We ran DFT-HSE06 on the (110) surface plane of c-boron phosphide (9.5 Å thick film) and found that its IP is 6.09 eV.
When the Cᵢ× defect in Ti₂CN (R3̄m) (pure-element reservoirs, 28-atom supercell) is calculated with DFT-PBE, the defect formation enthalpy ΔHf is 5.48 eV.
When a two-dimensional crystal of InSbSTe₂ (R3m) (1L) is calculated with DFT (LDA) (remark: doubtful), the IP is 5.69 eV.
We ran DFT-r2SCAN on Ru₁₁Rh (Amm2) and found that its density of electronic states g(E) within roughly 0.4 eV on either side of the Fermi level is 0.790 states/eV per atom.
We ran DFT-PBEsol on the Sn_Al defect (site 2 of 4) in GaAlAsSb (Pm) (dopant: Sn, 25%) and found that its theoretical E_LUMO − E_HOMO is 0.000 eV.
When the V_Ni× defect in MgLa₂Ni₂ (P4/mbm) (pure-element reservoirs, 30-atom supercell) is calculated with PET-OMat-S (machine-learned potential), the defect formation enthalpy ΔHf is 0.68 eV.
When the (110) surface plane of RuRhAl₂ (P4/mmm) (6.3 Å thick film) is calculated with PW91 (remark: doubtful: it includes the strain energy of another functional's geometry), the surface energy is 2.11 J/m^2.
When a neutral Al vacancy (3-fold site) in ScAl3C3 (P63/mmc) (42-atom cell, from the pure elements) is calculated with DFT-PBE (remark: doubtful: it includes the strain energy of another functional's geometry), the defect formation enthalpy ΔHf is 5.47 eV.
We ran r2SCAN+rVV10 on Ga₂In₃As₅ (R3m) (remark: doubtful: it includes the strain energy of another functional's geometry) and found that its formation enthalpy is -0.36 eV/atom.
When a two-dimensional crystal of Sn₄SeS₇ is calculated with DFT-PBE (remark: doubtful: it includes the strain energy of another functional's geometry), the formation enthalpy is -0.35 eV/atom.
We ran DFT-PBE on the (112̄0) surface plane of Hg₂SeTe (R3m) (9.0 Å thick film) and found that its IP is 5.05 eV.
When NiTiCl₆ (R3) is calculated with rev-vdW-DF2 (remark: doubtful), the mh* (harmonic average over directions) is 3.685 m0.
When the V_S× defect (site 1 of 3) in H₃AlS₃ (P2₁2₁2₁) (28 atoms per supercell) is calculated with DFT-PBEsol, the theoretical widest DOS gap near the Fermi level EF is 2.758 eV and the theoretical E_LUMO − E_HOMO is 2.758 eV.
When the (101̄0) surface plane of La₂Pd₄CdPb (P3̄m1) (12.1 Å thick film) is calculated with DFT-PBEsol, the surface energy is 1.32 J/m^2.
We ran DFT-r2SCAN on the (112̄0) surface plane of AlBN₂ (P3m1) (5.7 Å thick film) and found that its conduction band minimum below the vacuum level is 2.49 eV.
When Hg₂ZnTe₃ (Imm2) is calculated with PBE+D3 (remark: doubtful: the pseudopotential, basis or grid may have caused an error), the minimum optical phonon frequency ω_min at the Γ point (imaginary modes negative) is -74.74 cm⁻¹.
Experimentally, bulk MgTe (F-43m) has a band gap of 3.6 eV. We ran DFT-HSE06 on the (101̄0) surface plane of NiAs-type magnesium telluride (P6₃/mmc) (14.5 Å thick film) and found that its theoretical lowest direct band-gap energy E_dir is 2.208 eV.
Experimentally, Lu2Pd2Pb (P4/mbm) has a volume of 21.07 Å³/atom (diffraction). We ran PET-OMat-S (machine-learned potential) on Lu2Pd2Pb (P4/mbm) and found that its volume per atom is 21.7 Å³ per atom.
As measured, bulk LiGaSe2 (Pna21) has a band gap of 3.3 eV (powder, diffuse reflectance). We ran r2SCAN+D3(BJ) on the (112̄0) surface plane of LGSe (R3m) (4.1 Å thick film) and found that its theoretical bandgap energy is 3.02 eV.
We ran PET-OMAD-S (machine-learned potential) on the (101) surface plane of argutite (germania) (9.7 Å thick film) and found that its surface energy is 1.61 J/m^2.
When MgCd₃S₄ (P2₁/m) is calculated with DFT-PBEsol, the theoretical lowest direct band-gap energy E_dir is 0.664 eV.
We ran DFT-PBE on a (100) slab of Fe₂Ni₃ (~7 Å thick ({211} of the parent cubic lattice), outermost Fe replaced by Pd) and found that its density of electronic states g(E) within roughly 0.2 eV on either side of the Fermi level is 1.009 states/eV per atom, its spin polarisation of the electronic states near the Fermi level is -68.47 % and its largest single-site spin moment (m_max) is 2.656 μB.
We ran DFT (LDA) on the (101̄0) surface plane of wurtzite silicon carbide (8.0-Å-thick slab passivated with hydrogen) and found that its IP is 5.15 eV.
When GeAs5Te9 (Cm) (middle pair) is calculated with rVV10, the pair binding energy (negative = bound) is -0.043 eV.